DFT results

- AlSb(110) surface, thickness t = 17.4 Å: PBE (remark: doubtful: it includes the strain energy of another functional's geometry) surface energy per unit area 0.6 J m⁻²
- rhombohedral SbI<sub>3</sub> (space group R-3, #148), two-dimensional crystal, 2-layer: LDA CBM effective mass 0.38 m_0
- NiBNBi (space group P4/nmm, #129), two-dimensional crystal, 2-layer: PBE+D3(BJ) cleavage energy E<sub>cl</sub> 0.9 J m⁻²
- AlTaO<sub>4</sub> (space group Pbcn, #60): HSE06@PBE computed largest spacing between adjacent energy levels near the Fermi level 5.301 eV, computed HOMO-LUMO gap 5.301 eV
- TiNbCo4 (space group F-43m), Sn substituting for Nb, 1 in 4: revPBE electronic density of states near the Fermi level (within about 0.4 eV) 1.393 states/eV per atom, degree of spin polarisation around E<sub>F</sub> -19.92 %, largest on-site spin moment 0.515 μB
- BiSbSeTe2 (space group P21/m), sheet, 1 layer: PBEsol+D3(BJ) computed E<sub>g</sub> 0.9 eV
- Cu<sub>4</sub>BiSb<sub>3</sub>S<sub>8</sub> (space group Pm, #6): PBEsol CBM effective mass 0.57 m_0
- ordered Cd<sub>0.5</sub>Hg<sub>0.5</sub>S<sub>0.5</sub>Te<sub>0.5</sub> (space group P3m1, #156), arsenic-on-sulfur substitution (As<sub>S</sub>) (next to 1 Cd and 3 Hg), 1 in every 8 substituted: PBEsol lattice constant a 4.354 Å, c lattice constant 14.46 Å, average nearest-neighbor distance at the 4-coordinate dopant site 2.557 Å, change in cell volume per atom 0.312 %
- zinc-blende HfC: PBEsol lattice constant a 4.994 Å
- RuNiGeSi(010) surface (space group Pmn2<sub>1</sub>, #31), thickness t = 5.5 Å: r²SCAN computed E<sub>g</sub> 0.0 eV
- Ta<sub>2</sub>NbC<sub>3</sub> (space group P-3m1, #164): PET-OMAD-S (machine-learned potential) ΔH<sub>f</sub> -0.7 eV per atom
- MoSeS (space group Pm, #6), two-dimensional crystal, 2-layer: HSE06@PBE computed E<sub>g</sub> 1.6 eV [experimental value: MoSeS (Janus 1H monolayer, P3m1): optical gap = 1.75 eV (monolayer, 77 K, photoluminescence)]